Calculations on NbNaO3 [#161] with r2SCAN yield a calculated min. direct gap of 3.33 eV. In experiments on NbNaO3 (Pbcm), the smallest direct gap is 4.45 eV (295 K, spectroscopic ellipsometry).
Calculations on ScIO5 [#2] with r2SCAN yield a V/N of 11.9 A^3/atom.
Calculations on Ba2SiS4 [#11] with PBE yield a crystallographic density Dx of 3.67 g cm⁻³, an energy above the convex hull of competing phases of -50 meV per atom and a crystal binding energy relative to isolated atoms of 4.60 eV atom⁻¹. As measured, Ba2SiS4 (orthorhombic, Pnma) has a density of 3.88 g/cm³ (direct density measurement).
Calculations on Ir2SrO6 [#11] with PBE yield a crystallographic density Dx of 7.66 g cm⁻³, an energy above the convex hull of competing phases of -3 meV per atom, a crystal binding energy relative to isolated atoms of 5.14 eV atom⁻¹ and a DOS(EF) of 0.57 per eV per atom.
With r2SCAN, we obtain for LiTaO3 [Im-3] a V/N of 10.7 A^3/atom. Experimentally, LiTaO3 (R3c) has a volume of 10.57 Å³/atom (293 K, diffraction).
Calculations on ZnRbSb [#194] with HSEsol yield a calculated min. direct gap of 1.19 eV, a crystallographic density Dx of 4.60 g cm⁻³ and an energy above the convex hull of competing phases of -88 meV per atom.
With r2SCAN, we obtain for CuBr [#129] a formation energy per atom of -0.33 eV atom⁻¹. As measured, CuBr (F-43m) has a formation enthalpy of -105.02 kJ/mol (298 K).
Calculations on Ba3Ca3InBi2 [P-62m] (element: F) with r²SCAN+rVV10 yield an average F binding energy at interstitial sites of 6.15 eV atom⁻¹, a volumetric swelling on fluorine uptake of 1.2 %, a fluorine atoms accommodated per host formula unit of 1, a decomposition energy after filling with fluorine (negative if stable) of 7 meV per atom and a mean binding energy of the F atoms taken up on filling of 6.15 eV.